1. InRhCo2C (space group P4/mmm): SevenNet-0 (machine-learned potential) bulk modulus 218 GPa
2. 1T-TiTe2 (space group P-3m1), +1% uniaxial strain along [11-20]: r2SCAN+D3(BJ) a 3.780 Å, lattice parameter c 6.537 Å, density 6.184 g/cc, average nearest-neighbor distance ⟨d_NN⟩ 2.758 Å, distance from tellurium to the closest atom in its first coordination shell 2.758 Å, longest Te–neighbour distance in the first coordination sphere 2.766 Å [expt.: unstrained TiTe2 (P-3m1): a = 3.777, c = 6.498 Å (diffraction structure refinement); unstrained TiTe2 (hexagonal, P-3m1): density = 6.34 g/cm³]
3. K2NaGeOF5 (space group I4mm): SCAN+rVV10 calculated min. direct gap 4.040 eV
4. ScAsS (space group P4/nmm): PET-OMat-S (machine-learned potential) (remark: without LO-TO splitting) highest-frequency Γ mode without LO–TO splitting 268 cm-1
5. Zn2Cd2SSeTe2 (space group Amm2), -0.8% biaxial strain in the (001) plane: MACE-MPA-0+D3(BJ) (machine-learned potential) volume 27 Å³ per atom
6. Be2ZnSe3 (space group Cc): HSE a 6.512 Å, unit cell dimension b 11.32 Å, lattice parameter c 6.497 Å, density 4.699 g/cc, average nearest-neighbor distance ⟨d_NN⟩ 2.261 Å, lattice angle β of the conventional cell 109.1 °
7. Sn5Ge3Pb4 (space group P3m1): MACE-MPA-0 (machine-learned potential) softest optical mode frequency at q = 0 (negative if unstable) 12.45 cm-1
8. Y2Ag (space group P-62m), at 1 GPa: r²SCAN calculated bandgap 0.0 eV
9. Co2SiGe (space group P21): r²SCAN E_f -0.2 eV atom⁻¹
10. NbZrW2C4 (space group Imma), Imma order with 46% unlike pairs: SCAN+rVV10 electronic density of states near the Fermi level (within about 0.4 eV) 0.335 states/eV per atom
11. C16H4Cl4N4 (space group P-1), -0.5% biaxial strain in the (010) plane: PET-OMAD-S+D3(BJ) (machine-learned potential) (remark: doubtful: it relaxed to a cell whose proportions differ from the given one's by over 8%) strain energy 0.024 meV atom⁻¹, average in-plane stress (tensile positive) -0.028 GPa
12. HfPtSe4 (space group P1): r2SCAN+D3(BJ) calculated bandgap 0.7 eV
13. Y7Ir2Te2 (space group Imm2), +1.5% biaxial strain in the (010) plane: MGGAC electronic density of states near the Fermi level (within about 0.4 eV) 0.668 states/eV per atom
14. Rb2MoOCl5 (space group I4mm): r²SCAN a 7.088 Å, lattice parameter c 9.785 Å, density 3.109 g/cc, average nearest-neighbor distance ⟨d_NN⟩ 2.502 Å, distance from rubidium to the closest atom in its first coordination shell 3.493 Å, longest Rb–neighbour distance in the first coordination sphere 3.588 Å
15. CrTa2CN2 (space group I4/mmm): PET-OMat-S (machine-learned potential) softest optical mode frequency at q = 0 (negative if unstable) -244.3 cm-1
16. LaFI2 (space group P63/mmc): DD-PBE0 calculated bandgap 4.3 eV